At the SevenNet-l3i5 (machine-learned potential) level, La2MnFeO6 (R-3, rhombohedral) shows a volume of 12.5 Å³/atom. According to PET-OMat-S (machine-learned potential), Mn3PtPd2 (P4/mmm) (remark: not the ground state) has a volume of 15.1 Å³/atom. According to r²SCAN, ordered In0.125Al0.875As0.875P0.125 (Cm, monoclinic) has a volume of 23.2 Å³/atom. According to MACE-MPA-0 (machine-learned potential), Au7Ni2In2 (Immm, orthorhombic) has a volume of 18.2 Å³/atom. At the rev-vdW-DF2 level, Nb2ZrSeTe5 (P3m1, trigonal) shows a volume of 26.7 Å³/atom. According to PET-OMat-S (machine-learned potential), TiWAlC (P-3m1) has a volume of 13.7 Å³/atom. According to r²SCAN, ordered Cd0.25Hg0.25Zn0.5Te (Amm2, orthorhombic) (46% unlike-species pairs, Cm ordering) has a volume of 31.8 Å³/atom. At the MS-B86bl level, antimony sesquioxide (P63mc, hexagonal) (at 12 GPa) shows a volume of 12.7 Å³/atom. As measured, Sb2O3 (Fd-3m) at ambient pressure has a volume of 17.17 Å³/atom (diffraction). According to GGA-PBEsol, In4Sn4Bi3Sb (P-43m, cubic) has a volume of 32.3 Å³/atom. According to r²SCAN+D3(BJ), Ge2H2Cl4 (P21/c, monoclinic) has a volume of 23.5 Å³/atom. According to HSE, PtAu4Cu3 (Pmmm) has a volume of 15.3 Å³/atom. At the r²SCAN level, Rb2Ag2HfO4 (C222, orthorhombic) shows a volume of 21.1 Å³/atom.